Computed values

Calculations on MgZr4Co5 (space group P4/mmm) with LDA (remark: doubtful) yield a formation energy of -0.30 eV/atom. With MS2, we obtain for LiTaIrAl (space group F-43m) a volume of 14.3 Å³/atom. Calculations on CdPb4S5 (space group I4/mmm) with GGA-PBEsol yield a lowest optical phonon at the zone centre (negative if imaginary) of -54.96 cm⁻¹. With HSE06+D3, we obtain for C8H10N14O4 (space group P-1) (+2% biaxial strain in the (001) plane, other dimensions held) a mean distance to the nearest neighbour of 1.176 Å, a shortest distance from H to its first shell of neighbours of 1.015 Å and a longest distance from H to its first shell of neighbours of 1.084 Å. With r²SCAN, we obtain for Ag6Ge2O7 (space group P21) a volume of 14.5 Å³/atom. Experimentally, it has a volume of 14.50 Å³/atom (diffraction). Calculations on Zn2Al2S2Se3 (space group P-3m1) with HSE06+D3(BJ) (remark: doubtful: it includes the strain energy of another functional's geometry) yield a formation energy of -0.91 eV/atom. Calculations on YGe3 (space group Cmcm) (at 2 GPa) with r²SCAN yield a volume of 20.2 Å³/atom. With r²SCAN, we obtain for HfAuZn4 (space group P6/mmm) (-2.4% uniaxial strain along [0001], other dimensions held) a mean distance to the nearest neighbour of 2.614 Å, a shortest distance from Zn to its first shell of neighbours of 2.487 Å and a longest distance from Zn to its first shell of neighbours of 2.487 Å. With LAK, we obtain for Sr4Al2Ge2AsP (space group Pm) (remark: doubtful) an extinction coefficient at 589 nm of 1.064. Calculations on Mo2CrRuN4 (space group P-3m1) (P-3m1 order with 18% unlike pairs) with HSE12s yield a density of states within about 0.4 eV of the Fermi level of 0.366 states/eV per atom. With r2SCAN0, we obtain for Ba3CaAg4Se2Te2F4 (space group I4mm) (+2.4% biaxial strain in the (001) plane, other dimensions held) a calculated band gap of 2.77 eV. Calculations on ZrCu4Mg (space group F-43m) with GGA-PBEsol (remark: without LO-TO splitting) yield a highest zone-center phonon of 314 cm-1. With SevenNet-0 (machine-learned potential), we obtain for β1-potassium hexafluorouranate(IV) a formation energy of -3.31 eV/atom. With GGA-PBEsol, we obtain for Pd5Ni4 (space group Immm) (no spin) a volume of 12.8 Å³/atom. Calculations on HfZrTa2N4 (space group R3m) with PET-OMat-S (machine-learned potential) yield a formation energy of -1.37 eV/atom. Calculations on Al3SiCP2N (space group P1) with MACE-MPA-0 (machine-learned potential) yield a bulk modulus of 109 GPa. Calculations on Ca2AsI (space group P3m1) with LDA yield a volume of 32.1 Å³/atom. Experiment gives Ca2AsI (R-3m) a volume of 31.10 Å³/atom (diffraction). With HSE, we obtain for AsSb2Se4 (space group R-3m) (remark: doubtful: it includes the strain energy of another functional's geometry) a formation energy of -0.06 eV/atom. Calculations on Sr3PtAl2InSb2 (space group Amm2) with r²SCAN yield a formation energy of -0.83 eV/atom. Calculations on tin dioxide (space group I-42d) with r²SCAN yield a volume of 22.4 Å³/atom. As measured, SnO2 (P42/mnm) has a volume of 11.92 Å³/atom (diffraction). With EAM (force field), we obtain for Ni3Ag7 (space group C2/m) a bulk modulus of 118 GPa. With r²SCAN, we obtain for ordered Sn0.5Ge0.2Si0.3 (space group R3m) a formation energy of 0.12 eV/atom. With MACE-MPA-0 (machine-learned potential), we obtain for LaCuGa3 (space group I4mm) (+1% uniaxial strain along [110]) a volume of 19.7 Å³/atom. When unstrained LaCuGa3 (I4mm) is measured, the volume is 19.17 Å³/atom (293 K, diffraction). Calculations on BaSeBr (space group Immm) with HSE yield a volume of 37.1 Å³/atom.